DFT results

compound	symmetry	case	theory	remark	result	observed
Sn₃PO₄F₃	P1	oxygen-site sulfur (1-fold site), 1 in 12	HSE06 hybrid DFT	-	calculated widest band gap in the vicinity of the Fermi level 4.317 eV; calculated energy separation between the highest filled and lowest empty states 4.317 eV	Sn3PO4F3 (R3): optical gap = 4.31 eV (at room temperature, by diffuse reflectance, on a powder)
GaAl2As3	Cmc21	(010) surface, 10.4 Å film	DFT-LDA	-	conduction band minimum below the vacuum level 4.1 eV	-
Zr2Co2Zn	C2/m	-	r²SCAN-L	-	density of states within about 0.4 eV of the Fermi energy 0.902 states/eV per atom	-
InCuPt₂	I4/mmm	neutral antisite copper on the platinum sublattice, 32-atom cell	GGA-PBEsol	-	density of states within about 0.4 eV of the Fermi energy 0.285 states/eV per atom	-
SnCuAg₂	Pmmn	(100)-oriented surface, 9.2 Å film	r²SCAN+D3(BJ)	doubtful	density of states within about 0.2 eV of the Fermi energy 0.299 states/eV per atom	-
Pd₂ZrHf₃	P4mm	-	rev-vdW-DF2	-	density of states within about 0.2 eV of the Fermi energy 0.696 states/eV per atom	-
AuCu2Zn	I-4m2	(100) surface, 7.5 Å film	HSE06 hybrid DFT	-	work function Φ 4.4 eV	-
In₂Au₂La	I4/mmm	(100)-oriented surface, 6.5 Å film	SOGGA	-	density of states within about 0.2 eV of the Fermi energy 0.673 states/eV per atom	-
Al₂NiPd₃Zr₂	P3m1	(11-20)-oriented surface, 10.5 Å film	r2SCAN meta-GGA	-	average nearest-neighbor distance 2.550 angstrom; slab thickness between the outermost nuclei 8.499 angstrom; separation of the closest pair of atoms 2.396 angstrom	-
ZnPbSeTe	P3m1	sheet, 2 layers	SOGGA	doubtful	conduction band minimum below the vacuum level 4.8 eV	-
NbTl₂CsTeSe₃	Cm	-	HSE06 hybrid DFT	-	volume per atom 37 Å³/atom	-
GaIn₂PAs₂	P1	phosphorus-site sulfur, 1 in 6	WC	doubtful: it includes the strain energy of another functional's geometry	substitutional energy -0.2 eV	-
Sr2Rh3PtGa4	P-4m2	neutral Ga vacancy (site 2 of 3), 30-atom cell, from the pure elements	r²SCAN+rVV10	-	formation energy E_f 2.2 eV	-
Nb₂CN	P6₃/mmc	(11-20)-oriented surface, 7.8 Å film	HSE06 hybrid DFT	-	calculated band gap 0.0 eV	-
Sr2CdO3	Immm	neutral F interstitial, 30-atom cell, from the pure elements	GGA-PBEsol	-	formation energy E_f -0.9 eV	-
Sn₂Al₃RhSc₃	P-62m	(10-10)-oriented surface, 18.0 Å film	r²SCAN+D3(BJ)+SOC	-	surface energy γ 1.4 J/m2	-
NaBaIrH6	F-43m	Ni substituting for Ir, 1 in 4	HSE06 hybrid DFT	doubtful: the k-mesh, or the interpolation on it, may be too coarse	net spin magnetic moment per cell 0.250 μB; largest atomic spin magnetic moment 0.109 μB	-
Sn₆GeSi₅	Pm	tin-site antimony (site 3 of 6), 1 in 12	r2SCAN meta-GGA	-	substitutional energy 0.4 eV	-
Co₇Rh₃	Cm	rhodium-site ruthenium (next to 10 Co and 2 Rh), 1 in 9	BEEF-vdW	-	density of states within about 0.4 eV of the Fermi energy 1.167 states/eV per atom; spin polarization near E_F -27.83 %; net spin magnetic moment per cell 41.21 μB; largest atomic spin magnetic moment 1.833 μB	-
SnAg₂Pd₉	P4/mmm	neutral antisite tin on the silver sublattice, 24-atom cell, from the pure elements	r²SCAN+SOC	doubtful: it includes the strain energy of another functional's geometry	formation energy E_f -1.8 eV	-
Sn₄S₃Se₅	P3m1	selenium-site phosphorus (site 2 of 5), 1 in 15	HSE06+D3(BJ)	doubtful	calculated widest band gap in the vicinity of the Fermi level 0.558 eV	-
D011 nickel trialuminide	-	aluminum-site cadmium (3-fold site), 1 in 24	GGA-PBEsol	-	substitutional energy 0.9 eV	-
Cd4SSe3	P3m1	Ag substituting for Cd (site 3 of 8), 1 in 24	HSE06 hybrid DFT	doubtful: it includes the strain energy of another functional's geometry	substitutional energy 2.2 eV	-
Mo₃TaTi₂	-	(110) film, about 9 Å thick, with Zr for the outermost Ti	HSE06 hybrid DFT	-	density of states within about 0.2 eV of the Fermi energy 0.668 states/eV per atom	-